Mn2SeTe [R3m], spins ferromagnetic; PBEsol; net magnetic moment μ 2.40 μB per atom
trigonal AlGa2N3 [P3m1], uniaxially strained by +1.5% along [11-20]; LDA; ε(0) 9.4
In2SeS [R3m]; PET-OMat-S+D3(BJ) (machine-learned potential); lowest zone-centre optic mode frequency (negative when imaginary) 42.39 1/cm
rhombohedral Hg6PbS7 [R3m]; MACE-MPA-0 (machine-learned potential); formation energy per atom -0.16 eV atom⁻¹
tetragonal AlLiO2 [P4_12_12], +1% equibiaxial strain in (001), other strain components zero; PET-OMAD-S (machine-learned potential); strain energy 1.311 meV atom⁻¹; average in-plane stress (tensile positive) 1.962 GPa
monoclinic AlGa2PAs2 [Pm], +1% (001) biaxial strain; PBEsol; a 6.918 Å; b 3.999 Å; cell parameter along the c axis 9.643 Å; crystal density 4.322 g/cm3; ⟨d_NN⟩ 2.415 Å; shortest Al–neighbor distance in the first coordination shell 2.417 Å
WMoS2Se2 [P3m1], +2.4% biaxial strain in the (0001) plane, other dimensions held; PBE+D3(BJ); ⟨d_NN⟩ 2.466 Å; shortest S–neighbor distance in the first coordination shell 2.425 Å; longest S–X distance (X = first-shell neighbor) 2.431 Å
FePI [Pmn21]; MACE-MPA-0 (machine-learned potential) (remark: doubtful: it relaxed to a cell whose proportions differ from the given one's by over 8%; without LO-TO splitting); top zone-centre optical mode 252 1/cm
tetragonal TaBiBa2O6 [P4/mmm]; PBE; mean atomic volume 16.4 Å³/atom
rock-salt CsCl [Fm-3m], +2% biaxial strain in the (001) plane; PBEsol+SOC; mean atomic volume 42.2 Å³/atom; vs measured: unstrained CsCl (Fm-3m): volume 43.24 Å³/atom (diffraction)
wurtzite ZnTe [P63mc]; PBEsol; bulk modulus 50 GPa; vs measured: ZnTe (F-43m): bulk modulus 51 GPa
rhombohedral InAlAsBi [R3m]; PBE+D3(BJ); bulk modulus 48 GPa
monoclinic Cd3SSe2 [Cm], under uniaxial strain of -1.5% in the [001] direction, other dimensions fixed; PBEsol; hole eff. mass (directional harmonic avg.) 0.241 m₀; strain energy 1.964 meV atom⁻¹; stress along the uniaxial loading direction (positive for tension) -1.299 GPa
monoclinic PtIr2TiSi4 [Pm], uniaxially strained by -1% along [010]; SCAN; calculated band-gap energy 0.00 eV
monoclinic Ni4Pt3IrSi8 [Pm]; SCAN; density of states N(E) averaged over approximately E_F ± 0.4 eV 0.255 states/eV per atom
orthorhombic In7Au4Sb [Amm2], uniaxially strained by +3% along [010]; PBEsol; longest Sb–X distance (X = first-shell neighbor) 2.890 Å; average transverse strain -1.043 %